At the HSE06 level, N-Nb2O5 shows a calculated VBM–CBM gap of 3.0 eV. Experimentally, Nb2O5 (phase not stated) has a band gap of 3.4 eV (n-type).
According to HSE06+D3, orthorhombic HfGeTe4 (space group Cmc2_1) has a calculated VBM–CBM gap of 0.6 eV. As measured, it has an optical gap of 0.6 eV (assuming an indirect gap, at room temperature, from a Tauc plot of absorption).
According to HSE06, monoclinic TiNaKO3 (space group C2/c) has a calculated VBM–CBM gap of 5.4 eV.
At the r2SCAN level, tetragonal MgBaSbF (space group P4/nmm) shows a calculated VBM–CBM gap of 1.6 eV.